In the lab, CuAl (C2/m) shows a volume of 14.03 Å³/atom (diffraction).
Task: estimate the SOGGA result for intermetallic CuAl (space group P6/mmm).
Answer: average volume per atom 14.7 Å³ per atom

Q: What does LDA give for CdAsS₂Br (space group C2/m)?
A: The average volume per atom is 22.0 Å³ per atom.

Task: estimate the r²SCAN result for intermetallic BaCaSnBi (space group Pmmm).
Answer: average volume per atom 34.0 Å³ per atom

Q: What does r²SCAN give for NbRuP (space group F-43m)?
A: The average volume per atom is 16.4 Å³ per atom.

Q: What does PBEsol give for indium aluminum gallium nitride (InAl₃Ga₂N₆) (space group Cm) ((001)-plane biaxial strain: +1.5%)?
A: The average volume per atom is 11.7 Å³ per atom.

As measured, BaAu2O4 (I41/a) has a volume of 15.14 Å³/atom (diffraction).
Q: What does r²SCAN give for barium gold oxide (BaAu₂O₄) (space group I4₁/a)?
A: The average volume per atom is 15.4 Å³ per atom.

Q: What does r²SCAN give for yttrium indium selenide (YInSe₃) (space group R3c)?
A: The average volume per atom is 27.5 Å³ per atom.

Task: estimate the HSE06 result for magnesium cyanamide (MgCN₂) (space group R-3m) (+0.5% [0001] uniaxial strain).
Answer: average volume per atom 10.9 Å³ per atom

Task: estimate the PET-MAD-S 1.6 (machine-learned potential) result for Cd2Hg4STe5 (space group P3m1) (+1.5% uniaxial strain along [1-100]).
Answer: average volume per atom 34.0 Å³ per atom

Task: estimate the LDA result for BaMg4Ga2Si (space group P4/mmm).
Answer: average volume per atom 22.7 Å³ per atom

Q: What does r2SCAN+D3(BJ) give for HfSnS3Se (space group Cm)?
A: The average volume per atom is 23.5 Å³ per atom.

Q: What does N12 give for NaB2NbO6 (space group R-3)?
A: The average volume per atom is 11.0 Å³ per atom.

Task: estimate the PBEsol result for MoN2 (space group P63/mmc) (at 20 GPa).
Answer: average volume per atom 8.8 Å³ per atom

Task: estimate the LDA result for intermetallic NiPdSn (space group I4/mmm).
Answer: average volume per atom 15.4 Å³ per atom

Q: What does r2SCAN+D3(BJ)-ATM give for intermetallic Ti₂NbSn (space group P4/mmm)?
A: The average volume per atom is 18.0 Å³ per atom.

Task: estimate the PET-OMat-S (machine-learned potential) result for W3Rh5 (space group Amm2) (at 4.5 GPa).
Answer: average volume per atom 14.4 Å³ per atom

Task: estimate the PBEsol result for intermetallic WNbCu₃Al₃ (space group P4mm).
Answer: average volume per atom 14.1 Å³ per atom

Q: What does PBEsol give for Ta3NbAs4 (space group C2)?
A: The average volume per atom is 17.1 Å³ per atom.

Q: What does rVV10 give for cobalt chromium telluride (Co₂CrTe₄) (space group P-42m) (remark: not the ground state)?
A: The average volume per atom is 26.1 Å³ per atom.

Task: estimate the HISS result for gold copper fluoride (AuCuF₆) (space group R-3).
Answer: average volume per atom 15.3 Å³ per atom

Task: estimate the LDA result for ordered Mg₀.₅Zn₀.₅O (space group P-6m2) (P = 4.5 GPa).
Answer: average volume per atom 10.7 Å³ per atom

In the lab, BaGa2H2 (P-3m1) shows a volume of 17.40 Å³/atom (diffraction).
Q: What does PBEsol+D3(BJ) give for barium gallium hydride (BaGa₂H₂) (space group P-3m1)?
A: The average volume per atom is 15.9 Å³ per atom.

Experiment gives WP2 (C2/m) a volume of 14.60 Å³/atom (diffraction).
Task: estimate the r2SCAN+SOC result for monoclinic tungsten diphosphide.
Answer: average volume per atom 14.7 Å³ per atom

Task: estimate the r2SCAN+SOC result for intermetallic Pd₂In₃ (space group P-3m1) (+2.4% [0001] uniaxial strain).
Answer: average volume per atom 20.1 Å³ per atom